According to PBEsol, a substitutional Mn impurity at the Ta site (Mn_{Ta}) in TaV5Rh2 in P-4m2 (1 out of 4) has a lattice constant a of 4.751 Å, a cell parameter along the c axis of 4.800 Å, an average distance from the impurity site to the 14 nearest atoms of 2.729 Å and a per-atom volume change ΔV/V0 of -1.691 %.
According to PBEsol+D3(BJ), Cs2CaCdI6(10-10) surface in P-3m1 (21.4 Å thick layer) has an EA of 3.1 eV.
At the WC level, BeZnS2(11-20) surface in Cm (5.4 Å thick layer) (remark: doubtful: it includes the strain energy of another functional's geometry) shows a γ_surf of 0.7 J/m².
According to HISS+SOC, SrLaAgSe3(100) surface in P2_1/m (22.9 Å thick layer) has a computed direct band gap of 2.245 eV.
According to TM, the neutral Si vacancy (Vac_{Si}) in V5RhSi2 in P-4m2 (32-site supercell, all Δμ = 0 relative to the elemental phases) (remark: doubtful: it includes the strain energy of another functional's geometry) has a defect formation enthalpy ΔHf of 4.8 eV.
According to HSE06, ordered SrTe0.1S0.1Se0.8 in Cmmm has a volume of 31 Å3/atom.
At the r2SCAN+rVV10 level, the (10-10) surface of CoNi2Zn in R-3m (5.8 Å film) shows a computed band gap of 0.0 eV.
According to PBEsol+DMFT, CsFeGaF6 in P312 has a long-time d-shell moment in the paramagnet (maximum over sites) of 3.926 μB and a largest unscreened (instantaneous) d-shell local moment of 3.935 μB.
According to PBEsol, ordered Mg0.2Zn0.8S0.8Te0.2(11-20) surface in R3m (5.9 Å thick layer) has a γ_surf of 0.4 J/m².
According to r2SCAN, TaRh(101) surface in P4/mmm (13.7 Å thick layer) has a γ_surf of 2.4 J/m².
According to MACE-MPA-0 (machine-learned potential), Tl2HgGeTe4 in I-42m has a volume of 34 Å3/atom. Experiment gives Tl2HgGeTe4 (I-42m) a volume of 30.85 Å³/atom (175 K, diffraction).
At the r2SCAN level, a substitutional F impurity at the O site (F_{O}) (6-fold site) in Ca6TaO8 in I4/mmm (1 out of 16) shows a lattice constant a of 6.704 Å, a cell parameter along the c axis of 9.481 Å, an average distance from the impurity site to the 6 nearest atoms of 2.440 Å and a per-atom volume change ΔV/V0 of -0.044 %.
According to HSE06, Na3Ca3Sb2Bi in P-62m has a crystallographic density Dx of 4.015 g/cc, an average nearest-neighbor distance ⟨dNN⟩ of 3.183 Å, a lattice constant a of 8.053 Å, a cell parameter along the c axis of 4.726 Å and a Ca–neighbour distance averaged over the 15 closest atoms of 3.724 Å.
At the OFR2 level, a substitutional S impurity at the O site (S_{O}) in Ca6In2O in Fm-3m (1 out of 4) (remark: doubtful) shows a DOS near EF (about ±0.4 eV) of 0.693 states/eV per atom.
According to r2SCAN, a substitutional Fe impurity at the Cu site (Fe_{Cu}) (next to 10 Cu and 2 In) in Cu7In in Fm-3m (1 out of 28) has a ΔE_sub of 0.6 eV.
According to r2SCAN, ordered Mg0.5Cd0.5GeP2 in I-4 has a computed largest spacing between adjacent energy levels near the Fermi level of 1.754 eV and a computed ε(lowest unoccupied) − ε(highest occupied) of 1.754 eV.
At the PET-MAD-S 1.6 (machine-learned potential) level, Nb5MoN6 in P-31m shows a polycrystalline transverse sound velocity of 5.003 km/s and a Debye temperature from elastic constants of 746.4 K.
At the GAM level, K2MnHgCl6 in P-1 (remark: not the ground state) shows a magnetic moment of 0.5 μB per atom.
At the r2SCAN+rVV10 level, neutral antisite Te on the Sn sublattice (Te_{Sn}) in SnMoTe4 in P-6m2 (simulation box of 24 atoms) shows a DOS near EF (about ±0.4 eV) of 0.349 states/eV per atom.
According to HSE06, ordered PbHf0.75Ti0.25O3 in Pm has a computed largest spacing between adjacent energy levels near the Fermi level of 4.023 eV and a computed ε(lowest unoccupied) − ε(highest occupied) of 4.023 eV.
According to LDA, the (001) surface of BaMoO4 in P21/m (14.9 Å film) has a VBM depth below vacuum of 6.0 eV.
At the r2SCAN level, LuCuAs2(100) surface in P4/nmm (7.6 Å thick layer) shows a computed band gap of 0.0 eV.
According to HSE06, a substitutional Sb impurity at the Bi site (Sb_{Bi}) (site 2 of 2) in SrBi2ZrO6 in R3 (1 out of 8) has a ΔE_sub of -0.6 eV.
According to PBEsol, Rh6Zn5B in Immm has a lowest zone-centre optic mode frequency (negative when imaginary) of 59.47 cm-1.